Calculated properties

Co (Fm-3m) by GGA-PBEsol => elastic constant C12 197.2 GPa, elastic constant C44 167.1 GPa, largest spin moment on one atom 1.667 μB; vs lab value: C12 = 160 GPa (298 K), C44 = 92 GPa (298 K); Co (cubic close-packed (fcc), nanocrystalline, Fm-3m): ordered moment = 1.8 μB (film, 21.6 nm, for Co, 300 K, SQUID magnetometry)
O3 V1 Y1 (Pm-3m) by GGA-PBE (remark: not the ground state) => elastic constant C12 93.49 GPa, elastic constant C44 42.28 GPa, Poisson's ratio (Hill average) 0.337, longitudinal speed of sound in a polycrystal 6.024 km/s, transverse speed of sound in a polycrystal 2.990 km/s, elastic Debye temperature 446.9 K
bcc Fe (Im-3m) by GGA-PBEsol => elastic constant C12 175.9 GPa, elastic constant C44 128.2 GPa, largest spin moment on one atom 2.158 μB, Poisson's ratio (Hill average) 0.303, longitudinal speed of sound in a polycrystal 6.535 km/s, transverse speed of sound in a polycrystal 3.477 km/s; vs lab value: C12 = 141 GPa (α, single crystal), C44 = 121.9 GPa (extrapolated to 0 K, ultrasonic), ordered moment = 2.2 μB (bcc, for Fe, 0 K, neutron diffraction), Poisson's ratio = 0.293 (bcc), longitudinal speed of sound = 5.85 km/s (293 K, isotropic solid), transverse speed of sound = 3.23 km/s (polycrystal, 293 K)
Co1 Hf1 Si1 (F-43m) by GGA-PBEsol => elastic constant C12 116.6 GPa, elastic constant C44 38.22 GPa, largest spin moment on one atom 0.414 μB
Al1 Fe2 Mo1 (Fm-3m) by GGA-PBE (remark: not the ground state) => elastic constant C12 210.9 GPa, elastic constant C44 116.4 GPa, largest spin moment on one atom 0.477 μB, Poisson's ratio (Hill average) 0.378
Ni by LDA => elastic constant C12 215.0 GPa, elastic constant C44 159.9 GPa, largest spin moment on one atom 0.589 μB; vs lab value: C12 = 153 GPa (fcc, 300 K), C44 = 124 GPa (cubic, single crystal, 298 K, adiabatic), ordered moment = 0.6 μB (for Ni, reduced to saturation at 0 K)
L12 Pd$_3$Fe (Pm-3m) by GGA-PBEsol => elastic constant C12 168.1 GPa, elastic constant C44 109.5 GPa, largest spin moment on one atom 3.256 μB, Poisson's ratio (Hill average) 0.326, longitudinal speed of sound in a polycrystal 5.237 km/s, transverse speed of sound in a polycrystal 2.660 km/s; vs lab value: C44 = 90 GPa (L12 ordered (Cu3Au type), 80 K), ordered moment = 2.73 μB (AuCu3 type, for Fe, literature value, atomic order possibly incomplete)
Co$_2$CrGa Heusler alloy by GGA-PBEsol => elastic constant C12 205.7 GPa, elastic constant C44 151.9 GPa, largest spin moment on one atom 1.536 μB, Poisson's ratio (Hill average) 0.336
VMn2Tl (Fm-3m) by r²SCAN (remark: doubtful) => elastic constant C12 84.34 GPa, elastic constant C44 68.17 GPa, largest spin moment on one atom 3.828 μB, Poisson's ratio (Hill average) 0.360, longitudinal speed of sound in a polycrystal 3.688 km/s, transverse speed of sound in a polycrystal 1.723 km/s
Cu1 O2 Sn1 (I4mm) by PBE+D3(BJ) => elastic constant C12 108.5 GPa, elastic constant C13 55.87 GPa, elastic constant C33 111.8 GPa, elastic constant C44 11.61 GPa, Poisson's ratio (Hill average) 0.382, longitudinal speed of sound in a polycrystal 4.553 km/s
awaruite (Ni$_3$Fe) by GGA-PBEsol => elastic constant C12 177.8 GPa, elastic constant C44 145.8 GPa, largest spin moment on one atom 2.832 μB, Poisson's ratio (Hill average) 0.292, longitudinal speed of sound in a polycrystal 6.358 km/s, transverse speed of sound in a polycrystal 3.445 km/s; vs lab value: C12 = 153.8 GPa (rectangular parallelepiped resonance), C44 = 124 GPa (298 K), ordered moment = 2.97 μB (Cu3Au type, for Fe, ordered, neutron diffraction)
B2 TiCu (Pm-3m) by GGA-PBE => elastic constant C12 112.3 GPa, elastic constant C44 67.45 GPa, largest spin moment on one atom 0.610 μB
Ge1 S1 Se1 (P3m1) by PBE+D3(BJ) => elastic constant C12 44.46 GPa, elastic constant C33 33.18 GPa, elastic constant C44 10.80 GPa
B2 CoFe by GGA-PBE => elastic constant C12 154.9 GPa, elastic constant C44 130.3 GPa, largest spin moment on one atom 2.769 μB, Poisson's ratio (Hill average) 0.292, longitudinal speed of sound in a polycrystal 6.154 km/s, transverse speed of sound in a polycrystal 3.333 km/s; vs lab value: ordered moment = 2.9 μB (for Fe)
Au1 Ni3 (Pm-3m) by AM05 => elastic constant C12 180.6 GPa, elastic constant C44 121.8 GPa, largest spin moment on one atom 0.506 μB, Poisson's ratio (Hill average) 0.334, longitudinal speed of sound in a polycrystal 4.885 km/s, transverse speed of sound in a polycrystal 2.437 km/s
alabandite (MnS) by WC (remark: not the ground state) => elastic constant C12 19.15 GPa, elastic constant C44 28.97 GPa, largest spin moment on one atom 4.125 μB, Poisson's ratio (Hill average) 0.240, longitudinal speed of sound in a polycrystal 5.117 km/s, transverse speed of sound in a polycrystal 2.993 km/s; vs lab value: C12 = 74 GPa (NaCl structure), C44 = 52 GPa (NaCl structure), ordered moment = 5 μB (α, for Mn, 4.2 K)
Cu1 O2 Zn1 (P-4m2) by GGA-PBEsol => elastic constant C12 89.74 GPa, elastic constant C13 140.1 GPa, elastic constant C33 185.8 GPa, elastic constant C44 47.72 GPa, largest spin moment on one atom 0.460 μB, Poisson's ratio (Hill average) 0.407
Fe1 V1 (Pm-3m) by LDA => elastic constant C12 249.1 GPa, elastic constant C44 72.34 GPa, largest spin moment on one atom 0.664 μB, Poisson's ratio (Hill average) 0.413, longitudinal speed of sound in a polycrystal 6.466 km/s, transverse speed of sound in a polycrystal 2.494 km/s; vs lab value: ordered moment = 0.91 μB (for Fe, ordered alloy, average Fe moment)
O2 Ti1 (Fm-3m), at the lattice parameters of HfO$_2$ by GGA-PBE (remark: doubtful) => elastic constant C12 -9.95 GPa
Fe3Au (Pm-3m) by r²SCAN => elastic constant C12 152.1 GPa, elastic constant C44 2.65 GPa, largest spin moment on one atom 3.014 μB, Poisson's ratio (Hill average) 0.485, longitudinal speed of sound in a polycrystal 3.869 km/s, transverse speed of sound in a polycrystal 0.653 km/s
rutile GeO2 (P42/mnm), at 8 GPa by PBE+D3(BJ) (remark: doubtful) => elastic constant C12 221.8 GPa, elastic constant C33 555.7 GPa; vs lab value: GeO2 (rutile structure, P42/mnm) at ambient pressure: C12 = 188.2 GPa (298 K), C33 = 599.4 GPa (298 K)
MnCo2Ge (Fm-3m) by r²SCAN => elastic constant C12 168.7 GPa, elastic constant C44 144.9 GPa, largest spin moment on one atom 3.151 μB, Poisson's ratio (Hill average) 0.285, longitudinal speed of sound in a polycrystal 6.380 km/s, transverse speed of sound in a polycrystal 3.498 km/s; vs lab value: ordered moment = 3.61 μB (for Mn, spin moment, neutron scattering)
CrTaC2 (P4/mmm), on the lattice of VTaC2 by GGA-PBE => elastic constant C12 189.9 GPa, elastic constant C13 98.38 GPa, elastic constant C33 603.3 GPa, elastic constant C44 145.9 GPa, largest spin moment on one atom 1.968 μB
Rh by GGA-PBE (remark: doubtful) => elastic constant C12 179.3 GPa, Poisson's ratio (Hill average) 0.249, longitudinal speed of sound in a polycrystal 6.178 km/s; vs lab value: C12 = 194 GPa (single crystal), Poisson's ratio = 0.26 (fcc, 298 K, annealed), longitudinal speed of sound = 6 km/s (polycrystal)